compound  space group  case  theory  remark  result  experimental value
TiTaWSi₆  P2  -  r²SCAN  -  density ρ 7.715 g/cc; mean nearest-neighbor separation 2.531 Å; unit cell dimension a 4.704 Å; b lattice parameter 6.497 Å; c-axis lattice parameter 4.716 Å; lattice angle β of the conventional cell 119.8 deg  -
HfMo₂N₃  P6̄m2  -  SevenNet-l3i5 (machine-learned potential)  without LO-TO splitting  highest Γ-point phonon frequency 576 cm⁻¹  -
WMoS4  Pmma  -  GFN1-xTB (tight binding)  doubtful: it relaxed to a cell whose proportions differ from the given one's by over 8%  m_h* (harmonic average over directions) 0.811 m0  -
LuPt₂Si₂  I4/mmm  -  PBEsol  -  DOS near E_F (about ±0.2 eV) 0.557 states/eV per atom  -
GaAlSb2  P-4m2  -  PBE  -  unit cell dimension a 4.401 Å; c-axis lattice parameter 6.209 Å; density ρ 4.697 g/cc; mean nearest-neighbor separation 2.693 Å; minimum first-shell coordination distance d_min of Ga 2.693 Å; longest Ga bond length in the first coordination shell 2.693 Å  -
In₂BAl₂N₅  R3m  -  rVV10  -  theoretical energy gap 0.58 eV  -
Rb₃Au₃Sb₂  R3̄m  -  PBEsol+D3(BJ)  -  m_e* 0.14 m0  -
cuprite-type silver oxide  -  -1.5% biaxial strain in the (001) plane, other dimensions held  SCAN  -  energy difference ΔE with respect to the unstrained lattice 5.714 meV/atom; mean in-plane stress (negative in compression) -3.005 GPa  -
3R-MoSSe  -  at 2 GPa  PBE+D3(BJ)  -  relative volume change -3.362 %  -
HfZr3C3N  R3m  -  PET-OMAD-S (machine-learned potential)  -  bulk elastic modulus 226 GPa  -
tetragonal BaNi₂As₂  I4/mmm  +2.4% uniaxial strain along [110]  PBEsol  -  average volume per atom 19.4 Å³/atom  -
Cs₂SrV₄O₁₂  P4/mmm  -3% uniaxial strain along [001]  MACE-MPA-0+D3(BJ) (machine-learned potential)  -  average volume per atom 18.9 Å³/atom  unstrained Cs2SrV4O12 (P4/mmm): volume 18.41 Å³/atom (diffraction)
Al₂TeSe  P4/mmm  -  LDA  doubtful  DOS near E_F (about ±0.2 eV) 0.492 states/eV per atom; Fermi-surface average of v_F 7.601 10⁵ m/s  -
B3 beryllium selenide  -  +1% uniaxial strain along [110]  HSE06@PBE  -  theoretical energy gap 3.38 eV  unstrained BeSe (F-43m): band gap 4.2 eV
Rb₂LiBiCl₆  P4/mmm  -  PET-OMat-S (machine-learned potential)  -  lowest q = 0 optical phonon frequency ν_opt (minus sign if imaginary) -117.2 cm⁻¹  -
Mn3Ir2Al3  P-6m2  -  SevenNet-0 (machine-learned potential)  -  bulk elastic modulus 143 GPa  -